DFT results

Calculations on a (11-20)-oriented hexagonal AlVC<sub>2</sub> surface in P6<sub>3</sub>mc, hexagonal (d<sub>slab</sub> = 6.6 Å) with PBEsol yield a calculated E<sub>g</sub>^dir of 0.606 eV. Calculations on the (110) surface of Cs2BrI in P4/mmm (6.2 Å film) with PBEsol yield a calculated E<sub>g</sub>^dir of 3.800 eV. Calculations on a (111)-oriented cubic cesium hexabromostannate surface (d<sub>slab</sub> = 6.2 Å) with HSE06@PBE yield a calculated E<sub>g</sub>^dir of 2.892 eV. Calculations on an ultrathin sheet of monoclinic BiSb<sub>3</sub>Se<sub>2</sub>Te<sub>4</sub> in Cm, monoclinic (3L) with RPBE+D3 yield a calculated E<sub>g</sub>^dir of 0.346 eV. Experimentally, bulk LaCuOS (P4/nmm) has a band gap of 3.1 eV. With r2SCAN, we obtain for a (100)-oriented tetragonal lanthanum copper oxysulfide surface in P4/nmm, tetragonal (d<sub>slab</sub> = 3.9 Å) a calculated E<sub>g</sub>^dir of 1.580 eV. With HSE06, we obtain for a (100)-oriented tetragonal GeSc<sub>2</sub>S<sub>4</sub> surface in I-4m2, tetragonal (d<sub>slab</sub> = 7.8 Å) a calculated E<sub>g</sub>^dir of 1.728 eV. Measurements on GaS (P63/mmc) find a smallest direct gap of 2.79 eV (powder, diffuse reflectance). With PBE+D3(BJ), we obtain for hexagonal gallium(II) sulfide in P6<sub>3</sub>mc, hexagonal a calculated E<sub>g</sub>^dir of 1.627 eV. Calculations on orthorhombic LiP<sub>5</sub> in Pna2<sub>1</sub>, orthorhombic with HSE06@PBE yield a calculated E<sub>g</sub>^dir of 2.064 eV. Experiment gives bulk HgSe (F-43m) a band gap of 0.0 eV (zero-gap material). Calculations on a (110)-oriented zinc-blende mercury selenide surface (d<sub>slab</sub> = 13.1 Å) with PBEsol yield a calculated E<sub>g</sub>^dir of 0.216 eV. With PBE, we obtain for a (010)-oriented monoclinic InGa<sub>2</sub>Al<sub>2</sub>As<sub>5</sub> surface in Cm, monoclinic (d<sub>slab</sub> = 4.1 Å) a calculated E<sub>g</sub>^dir of 1.723 eV. Calculations on the (11-20) surface of TiSi3C4 in P3m1 (6.3 Å film) with PBEsol yield a calculated E<sub>g</sub>^dir of 1.092 eV. Experimentally, Sb2S1.5Se1.5 (alloy, Pnma) has a band gap of 1.33 eV (nanostructure, optical absorption). Calculations on an ultrathin sheet of orthorhombic ordered Sb<sub>2</sub>S<sub>1.5</sub>Se<sub>1.5</sub> in Pmn2<sub>1</sub>, orthorhombic (2L) with PBE0@PBE yield a calculated E<sub>g</sub>^dir of 2.378 eV. Calculations on a (001) slab of sanmartinite (zinc tungstate) (d<sub>slab</sub> = 10.0 Å) with rVV10 yield a calculated E<sub>g</sub>^dir of 3.550 eV. Experiment gives bulk AlSb (F-43m) a smallest direct gap of 2.39 eV (extrapolated to 0 K). Calculations on a (110)-oriented B3 aluminum antimonide surface (d<sub>slab</sub> = 6.5 Å) with r2SCAN yield a calculated E<sub>g</sub>^dir of 0.674 eV. Calculations on the (010) surface of SnGeO4 in Cmmm (6.6 Å film) with RPBE yield a calculated E<sub>g</sub>^dir of 1.446 eV. When AlP (F-43m) is measured, the smallest direct gap is 3.62 eV (zincblende, 300 K, excitonic gap, photoluminescence). Calculations on zinc-blende AlP in F-43m with LDA yield a calculated E<sub>g</sub>^dir of 2.902 eV. With PBE, we obtain for tetragonal PbSnTe<sub>2</sub> in P4/mmm, tetragonal (remark: doubtful: the gap is so narrow that the bands may be crossed or inverted) a calculated E<sub>g</sub>^dir of 0.137 eV. With HSE06@PBE, we obtain for Hf4ZrSe10 in C2/m a calculated E<sub>g</sub>^dir of 1.620 eV. With HSE06@PBE, we obtain for orthorhombic ordered Sn<sub>0.5</sub>Si<sub>0.5</sub>O<sub>2</sub> in Cmmm, orthorhombic a calculated E<sub>g</sub>^dir of 4.039 eV. Measurements on LiBO2 (P21/c) find an optical gap of 7.56 eV (vacuum-UV transmission cutoff). With HSE06@PBE, we obtain for gamma-lithium metaborate a calculated E<sub>g</sub>^dir of 9.243 eV. With MS2, we obtain for a (110)-oriented zircon-type calcium chromate surface (d<sub>slab</sub> = 7.8 Å) (remark: doubtful) a calculated E<sub>g</sub>^dir of 2.331 eV. Experiment gives GaP (P63mc) a band gap of 2.19 eV (nanostructure, film, 10 K, photoluminescence excitation). Calculations on a (10-10)-oriented 2H-gallium phosphide surface (d<sub>slab</sub> = 13.3 Å) with r2SCAN+D3(BJ) yield a calculated E<sub>g</sub>^dir of 1.800 eV. With HSE06@PBE, we obtain for a (010)-oriented monoclinic RbAuBr<sub>3</sub> surface in C2/m, monoclinic (d<sub>slab</sub> = 11.2 Å) a calculated E<sub>g</sub>^dir of 1.766 eV. Calculations on a (010)-oriented monoclinic ordered ZnS<sub>0.8</sub>Se<sub>0.2</sub> surface in Cm, monoclinic (d<sub>slab</sub> = 7.7 Å) with PBEsol yield a calculated E<sub>g</sub>^dir of 2.350 eV.